Task: estimate the PBEsol+DMFT at 600 K result for Cu2NiO4 (space group Fd-3m, no. 227) (double counting: following, kelvin: 600).
Answer: relative DMFT spectral weight of the magnetic ions at the poorer gap edge (taken as 0 for no gap or a gap set by a wide band) 0.0 %

Task: estimate the r2SCAN+U result for NaFe(AsO4)(OH) (space group Cc, no. 9).
Answer: maximum atomic magnetic moment μ_max 4.01 Bohr magnetons, spontaneous magnetization 0.00 T and energy advantage of parallel spin alignment over the best alternative arrangement -65 meV per magnetic atom

Task: estimate the HSE06 result for calcium silicon nitride (space group P212121, no. 19).
Answer: computed band gap 4.6 eV
Experiment gives CaSiN2 (Pbca) an optical gap of 4.5 eV (at an unstated temperature, by diffuse reflectance).

Q: What does r2SCAN+rVV10 give for rubidium lead bromide (space group Pnma, no. 62)?
A: The mass per unit volume is 4.81 g/cm³, the energy relative to the most stable decomposition products is 17 meV atom⁻¹ and the atomization energy per atom is 3.12 eV per atom.

Q: What does r2SCAN+rVV10 give for KMnO2 (space group P21/m, no. 11)?
A: The mass per unit volume is 3.92 g/cm³ and the atomization energy per atom is 4.55 eV per atom.

Q: What does r2SCAN+rVV10 give for silver iodide (space group Cmcm, no. 63)?
A: The V/N is 27 Å³/atom.
In the lab, AgI (P6mm) shows a volume of 34.45 Å³/atom (diffraction).

Task: estimate the HSE06 result for SrBeC4 (space group R32).
Answer: computed band gap 4.5 eV

Task: estimate the r2SCAN+rVV10 result for LiBi3O4I2 (space group Cmcm, no. 63).
Answer: V/N 21 Å³/atom

Q: What does r2SCAN+U give for Na5Ni2O7 (space group C2/m, no. 12) (remark: the magnetic order is undecided)?
A: The magnetic moment is 0.1 Bohr magnetons per atom.

Task: estimate the r2SCAN+rVV10 result for LiAlSbI7 (space group P21, no. 4).
Answer: mass per unit volume 4.45 g/cm³, energy relative to the most stable decomposition products 35 meV atom⁻¹ and atomization energy per atom 2.53 eV per atom

Task: estimate the r2SCAN+U result for LiFeAs2O7 (space group C2).
Answer: magnetic moment 0.0 Bohr magnetons per atom

Task: estimate the r2SCAN+U result for Ni3Mo2O8(TeO3) (space group C2/m, no. 12).
Answer: mass per unit volume 5.40 g/cm³ and energy relative to the most stable decomposition products -5 meV atom⁻¹

Q: What does r2SCAN give for LiNi4ZnGe2 (space group P4/mmm, no. 123)?
A: The V/N is 11 Å³/atom.

Q: What does r2SCAN+rVV10 give for SeS3I (space group P-1, no. 2)?
A: The ΔEf is 0.0 eV per atom.

Task: estimate the PBE with ACBN0's U's result for Sr2Ni2O3F2 (space group Fmmm, no. 69).
Answer: computed Eg (ACBN0) 1.05 eV

Q: What does r2SCAN give for Gd12Ru2Cu3Ag2 (space group Imm2, no. 44) (remark: the magnetic order is undecided)?
A: The magnetic moment is 4.8 Bohr magnetons per atom.

Task: estimate the r2SCAN result for Rh2Te (space group Pnma, no. 62).
Answer: magnetic moment 0.0 Bohr magnetons per atom

Q: What does HSE06 give for Cs2Rb3NaSe3 (space group Amm2)?
A: The computed direct band gap is 2.61 eV.

Q: What does a test of r2SCAN+U's magnetic order (no splitting calculated) give for Lu2Mo2O7 (space group I41/a, no. 88)?
A: The HSE06 mean altermagnetic band splitting is 0.000 eV.

Task: estimate the PBE result for Pt2ZrIn (space group Fm-3m, no. 225).
Answer: magnetic moment 0.0 Bohr magnetons per atom

Q: What does r2SCAN+U give for AgMn(CO3)2 (space group P-1, no. 2)?
A: The V/N is 11 Å³/atom.

Q: What does HSE06 give for magnesium nickel hydride (space group Imm2, no. 44)?
A: The computed direct band gap is 2.81 eV.
As measured, Mg2NiH4 (low-temperature monoclinic, C2/c) has a band gap of 1.68 eV (powder, resistivity and reflection).

Task: estimate the r2SCAN result for NiAg7O2 (space group R-3m, no. 166).
Answer: mass per unit volume 9.44 g/cm³, energy relative to the most stable decomposition products 9 meV atom⁻¹, atomization energy per atom 3.36 eV per atom and N(EF) 0.29 per eV per atom

Task: estimate the r2SCAN+U linear response result for Co3Cr2F15 (space group C2/c, no. 15) (transition: Néel).
Answer: T_N^MFA (linear response) 407 K, θCW (linear response) -309 K, linear-response magnon bandwidth W 60 meV and linear-response magnon speed 13.3 km/s